DFT results

Task: estimate the DFT (r2SCAN) result for monoclinic Rh7Sn3 in C2/m.
Answer: volume 15.5 Å³/atom

Task: estimate the hybrid DFT (HSE06) result for tetragonal FeIr6Cu in P4/mmm (remark: doubtful).
Answer: volume 13.7 Å³/atom

Task: estimate the DFT-PBEsol result for trigonal Ti4Al2CN in P-31m (at 20 GPa).
Answer: volume 11.9 Å³/atom

Task: estimate the DFT (r2SCAN) result for tetragonal iron monophosphide (FeP) in I4/mmm.
Answer: volume 13.7 Å³/atom
Experiment gives FeP (Pna21) a volume of 11.65 Å³/atom (diffraction).

Task: estimate the DFT-PBEsol result for monoclinic Mn2Pd3Ag4Au2 in C2/m (non-spin-polarized).
Answer: volume 15.0 Å³/atom

Q: What does PET-MAD-S 1.6 (machine-learned potential) give for Pb3ZrTi2O9 in Cmmm (at 6 GPa)?
A: The volume is 12.5 Å³/atom.

Q: What does DFT (r2SCAN) give for trigonal MoCoGaC in P-3m1?
A: The volume is 11.7 Å³/atom.

Task: estimate the DFT (r2SCAN) result for rhombohedral magnesium cyanamide (MgCN2) in R-3m ((11-20)-plane biaxial strain: -0.5%).
Answer: volume 10.8 Å³/atom

Q: What does BEEF-vdW give for monoclinic Fe3Pd4 in C2/m?
A: The volume is 14.4 Å³/atom.

Task: estimate the MACE-MPA-0 (machine-learned potential) result for orthorhombic ZrHf3N4 in Cmmm.
Answer: volume 11.8 Å³/atom

Q: What does hybrid DFT (HSE06) give for Mg2PN3 in Cmc21 (-1.2% uniaxial strain along [010])?
A: The volume is 10.7 Å³/atom.
As measured, unstrained Mg2PN3 (Cmc21) has a volume of 10.87 Å³/atom (diffraction).

Q: What does DFT-PBEsol give for Rb3SbBr6 in Fm-3m (at 6 GPa)?
A: The volume is 33.4 Å³/atom.